Compound & Space group & Case & Theory & Remark & E$_{form}$ [eV atom⁻¹] & experiment \\
\hline
La$_2$NiCuGe$_2$ & P$\bar{6}$m2, no. 187 & - & HSE06 hybrid DFT & doubtful: it includes the strain energy of another functional's geometry & -0.76 & - \\
Zr$_4$Co$_5$RhNi$_6$ & Fmmm, no. 69 & - & PET-OMat-S (machine-learned potential) & - & -0.35 & - \\
RhAuCu$_2$ & P4/mmm, no. 123 & - & DFT-LDA & - & 0.08 & - \\
PBr5 & Pbcm & - & PBEsol+D3 & doubtful: it includes the strain energy of another functional's geometry & -0.60 & formation enthalpy -276 kJ/mol (298 K, relative to white phosphorus) \\
Pd6Sn2Si & P-62m & - & OFR2 & doubtful: it includes the strain energy of another functional's geometry & -0.60 & - \\
Ga$_4$B$_2$As$_5$Sb & P3m1, no. 156 & - & DFT (PBEsol) & - & 0.04 & - \\
RuCu4Ni4 & I4/mmm & - & HSE06 hybrid DFT & - & 0.06 & - \\
KPdH & Cmcm, no. 63 & - & r²SCAN+SOC & doubtful: it includes the strain energy of another functional's geometry & -0.26 & - \\
Ag2HgSiOSe3 & Cm & - & SevenNet-0 (machine-learned potential) & - & -0.50 & - \\
MgLa2SiO6 & I4/m & - & WC & - & -3.31 & - \\
Y$_2$SSe$_2$ & Immm, no. 71 & - & WC & doubtful: it includes the strain energy of another functional's geometry & -1.97 & - \\
Rb$_2$NbBr$_2$I$_4$ & C2/m, no. 12 & - & PET-MAD-S 1.6 (machine-learned potential) & - & -1.38 & - \\
Zr$_3$NiCu$_2$Al$_3$ & P$\bar{6}$2m, no. 189 & - & BEEF-vdW & doubtful: it includes the strain energy of another functional's geometry & -0.51 & - \\
ScS & P63/mmc & - & DFT-LDA & doubtful: it includes the strain energy of another functional's geometry & -2.23 & ScS (Fm-3m): formation enthalpy -413 kJ/mol, or -2.14 eV/atom (powder, 298 K, mass-loss Knudsen effusion) \\
PdTa$_2$Te$_6$ & C2/m, no. 12 & two-dimensional (2D) nanosheet, thickness 1 layer & r²SCAN+rVV10 & - & -0.29 & - \\
Sr$_3$Sn$_2$O$_7$ & Cmcm, no. 63 & - & r²SCAN+D3(BJ) & - & -2.64 & - \\